First-principles data

LuCuS2 (space group No. 156) by LAK → mean atomic volume 20.2 Å³ per atom [observed: LuCuS2 (Pnma): volume 20.06 Å³/atom (diffraction)]
zinc-blende SiC, -2.4% uniaxial strain along [110] by GFN1-xTB (tight binding) → mean atomic volume 11.1 Å³ per atom [observed: unstrained SiC (F-43m): volume 10.35 Å³/atom (diffraction)]
BAlN2 (space group No. 26) by PET-OMat-S (machine-learned potential) → mean atomic volume 8.2 Å³ per atom
HfPd2Li (space group No. 225) by PBEsol → mean atomic volume 15.6 Å³ per atom
α-B, -3% biaxial strain in the (0001) plane by PBEsol → mean atomic volume 6.7 Å³ per atom [observed: unstrained B (R-3m): volume 7.32 Å³/atom (diffraction)]
WSi3C4 (space group No. 156) by PET-OMAD-S (machine-learned potential) → mean atomic volume 10.9 Å³ per atom
ZnSe, +1% uniaxial strain along [001] by WC → mean atomic volume 22.3 Å³ per atom [observed: unstrained ZnSe (F-43m): volume 22.55 Å³/atom (diffraction)]
BaCu2Se2 (space group No. 139) by PBEsol → mean atomic volume 20.6 Å³ per atom [observed: volume 21.52 Å³/atom (diffraction)]
NiAs-type SnCu, +2.4% biaxial strain in the (0001) plane by PBE+D3(BJ)+SOC → mean atomic volume 19.1 Å³ per atom [observed: unstrained SnCu (P63/mmc): volume 19.33 Å³/atom (diffraction)]
NbTa3 (space group P4/mmm) by PBEsol → mean atomic volume 17.6 Å³ per atom
B1 CsF by r2SCAN → mean atomic volume 27.2 Å³ per atom [observed: volume 27.11 Å³/atom (diffraction)]
BaSn5 (space group No. 191) by PBEsol → mean atomic volume 30.9 Å³ per atom
rock-salt SrTe by PBEsol → mean atomic volume 36.2 Å³ per atom
InBP2 (space group P-4m2) by PBEsol → mean atomic volume 17.5 Å³ per atom
ordered In0.5Ga0.5Sb0.5P1.5 (space group No. 156) by PET-OMAD-S (machine-learned potential) → mean atomic volume 24.4 Å³ per atom
beta-cristobalite SiO2 (space group No. 122), at 8 GPa by PET-OMat-S (machine-learned potential) → mean atomic volume 12.2 Å³ per atom [observed: SiO2 (P3121) at ambient pressure: volume 12.58 Å³/atom (diffraction)]